{"formula": "Ba2LuBiO6", "sg": "R-3", "xc": "PBEsol+D3(BJ)", "volume [Å³ per atom]": 15.2}
{"formula": "C4H4BI3N2", "sg": "P-1", "xc": "PET-MAD-S 1.6+D3(BJ) (machine-learned potential)", "volume [Å³ per atom]": 17.3}
{"formula": "BaMn₂Ge₂", "sg": "I4/mmm", "xc": "DFT-PBEsol", "volume [Å³ per atom]": 20.2}
{"formula": "AuS₂Cl", "sg": "C222₁", "xc": "DFT (LDA)", "remark": "doubtful: it relaxed to a cell whose proportions differ from the given one's by over 8%", "volume [Å³ per atom]": 21.8}
{"formula": "NbBAsO", "sg": "P4/nmm", "xc": "DFT-PBEsol", "volume [Å³ per atom]": 12.4}
{"formula": "ordered Sn₀.₅Ge₀.₅O₂", "sg": "Cmmm", "xc": "DFT-PBEsol", "volume [Å³ per atom]": 10.8}
{"formula": "Pb₃S₂Te", "sg": "P3̄m1", "case": "33% unlike-species pairs, P3̄m1 ordering", "xc": "DFT-PBEsol", "volume [Å³ per atom]": 28.0}
{"formula": "Hf2V3Cu", "sg": "R-3m", "xc": "DFT-r2SCAN", "volume [Å³ per atom]": 15.8}
{"formula": "Ca2LaPt2PdGa3", "sg": "Amm2", "xc": "HSE12", "volume [Å³ per atom]": 20.6}
{"formula": "Ba5B3O9F", "sg": "Cm", "xc": "DFT-r2SCAN", "volume [Å³ per atom]": 17.4, "expt.": "Ba5B3O9F (Pnma): volume = 16.12 Å³/atom (293 K, diffraction)"}
{"formula": "USn", "sg": "P6₃/mmc", "xc": "MACE-MPA-0 (machine-learned potential)", "volume [Å³ per atom]": 29.4}
{"formula": "Ta5Nb2", "sg": "I4/mmm", "case": "-3% biaxial strain in the (001) plane", "xc": "PET-OMAD-S (machine-learned potential)", "volume [Å³ per atom]": 17.3}
{"formula": "Hf₅PbSe₈", "sg": "C2/m", "case": "-1% isotropic strain within the (100) plane", "xc": "r2SCAN+rVV10", "volume [Å³ per atom]": 22.8}
{"formula": "Ba₃Cd₄Ge₂", "sg": "C2/m", "xc": "PET-MAD-S 1.6 (machine-learned potential)", "volume [Å³ per atom]": 31.5}
{"formula": "Sn₂Ge₃C", "sg": "Cm", "xc": "DFT-PBEsol", "volume [Å³ per atom]": 21.9}
{"formula": "NaLiRaSnTe₄", "sg": "I4̄", "xc": "DFT-r2SCAN", "volume [Å³ per atom]": 36.5}